compound; symmetry; method; V/N [Å³ per atom]; measured
rhombohedral Co₃Sn₆RuTe₆; R3̄, No. 148; r²SCAN; 24.4; -
tetragonal Ca₂Hf₃C₃O₂; I4/mmm, No. 139; r²SCAN; 13.0; -
triclinic Hg₃Al₂Sn₆I₁₆Cl₈; P1̄, No. 2; HSE06+D3; 36.0; -
rhombohedral RbHf₃TiN₅; R3̄m, No. 166; r²SCAN; 12.8; -
hexagonal MgPt₂O₄(OH)F; P6₃/m, No. 176; r²SCAN; 17.2; -
tetragonal Mo₂MnSi₂; P4/mbm, No. 127; r²SCAN; 14.0; -
orthorhombic Ta₃Co₃GaSiAs; C222₁, No. 20; r²SCAN; 14.9; -
rhombohedral SrAg₄Sb₂; R3̄m, No. 166; PBEsol; 22.4; volume 23.19 Å³/atom (295 K, diffraction)
V2WCr2As4; C2/m; PBEsol; 14.8; -
orthorhombic AgBiO₃; Pnn2, No. 34; r²SCAN; 15.3; AgBiO3 (R-3): volume 14.81 Å³/atom (diffraction)
rhombohedral ZnZr(BO₃)₂; R3̄, No. 148; HSE06; 10.0; -
tetragonal IrPt; P4/nmm, No. 129; revTPSS; 14.5; -